compound; space group; case; measured; method; remark; result
Mo8Al7MgO24; P1; -; -; r2SCAN+U; -; bulk modulus 129 GPa
AlMg6Li9O12; P2/m; -; -; r²SCAN; -; volume 8 Å³/atom
BeCaPH; P4/nmm; -; -; HSE; -; "complexity factor of the holes in HSE06 8.4; hole mass in HSE06, in the lightest direction 0.43 mₑ; least vertical distance from the holes' band to the next, near its edge, in HSE06 0.04 eV; assured complexity factor of the holes in HSE06 6.7; assured density-of-states mass of the holes in HSE06 2.19 mₑ"
IrSn15Ti4O39F; P1; -; -; r2SCANh; -; formation energy -2.1 eV/atom
Be4Sr4Ge19; I-43m; (211)-oriented surface; -; r²SCAN; may be polar; surface energy 0.9 J/m2
Nb16CuBa7O48; Pm; -; -; r2SCANh; -; density 5.58 g/cm³
SrMnO3; R-3m; -; SrMnO3 (6-layer polytype, P63/mmc): bulk modulus = 143.7 GPa (powder, synchrotron XRD in diamond anvil cell); r2SCAN+U; -; bulk modulus 123 GPa
CaTe3; C2/m; -; -; r2SCAN+rVV10; -; formation energy -0.8 eV/atom
K3BP2; P4/mbm; -; K3BP2 (monoclinic): density = 1.802 g/cm³ (single crystal, X-ray density); r²SCAN; -; "density 1.73 g/cm³; energy above competing phases 41 meV/atom; cohesive energy 3.09 eV/atom"
Ag7Sr2Se6; P-31m; (2-1-11)-oriented surface, slab: large; -; r²SCAN; -; "adsorption energy of COOH by r2SCAN -0.94 eV; adsorption energy of HCOO by r2SCAN -1.29 eV; adsorption energy of COOH less that of HCOO by r2SCAN 0.35 eV"
Au2Co2Ti3; I4/mmm; no spin; -; r²SCAN; -; formation energy -0.3 eV/atom
InPt2Na2; P-3m1; (0001)-oriented surface; -; RPBE; relaxed again to a volume 9% larger than its try's; "adsorption energy of O by RPBE 0.66 eV; adsorption energy of CO by RPBE -1.27 eV; adsorption energy of O less that of CO by RPBE 1.93 eV"
scheelite-type HfSiO4; I41/a; interstitial Ne; -; the study of a defect (r2SCAN, against HSE06's band edges); -; "defect's formation energy in mid-gap, under the growth that favours it 5.01 eV; interstitial's formation energy in mid-gap, from its element 5.01 eV"
YAl3C3; P63/mmc; -; -; r²SCAN; -; "density 3.91 g/cm³; energy above competing phases -79 meV/atom; cohesive energy 5.82 eV/atom"
SnIrCo2Sc12Si2; Immm; -; -; r²SCAN; -; "density 4.67 g/cm³; energy above competing phases -7 meV/atom; cohesive energy 4.89 eV/atom"
La2SrGe2Si; Cmcm; -; -; r²SCAN; -; "shear modulus 39 GPa; Young's modulus 96 GPa"
NaCaMnV2(PO4)3; C2/c; -; -; r2SCANh; -; "calculated least direct gap 2.83 eV; density 3.71 g/cm³; energy above competing phases 9 meV/atom"
SnCs2S3; C2/c; -; -; r²SCAN; -; "density 3.87 g/cm³; cohesive energy 3.35 eV/atom"
WCu2Te4; I-43m; neutral Cu vacancy; -; r²SCAN; -; change of the net moment by a vacancy 0.00 μB
PdHg2Ag2F18; P-3; -; -; r2SCAN+rVV10; -; volume 14 Å³/atom
orthorhombic perovskite CaKF3; -; (110)-oriented surface; -; r²SCAN; -; surface energy 0.5 J/m2
Y4AgHg3; Im-3m; -; -; r²SCAN; -; magnetic moment 0.0 μB/atom
Sn4AgPt3; Cmce; -; -; r²SCAN; -; calculated band gap 0.0 eV
SnTiCa2O6; P21/c; Sb substituting for Ti; -; r2SCAN, against HSE06's band edges; -; "defect's donor level, below the conduction-band bottom 0.30 eV; defect's acceptor level, above the valence-band top 4.54 eV; defect's deepest level, from the nearer band edge 0.30 eV"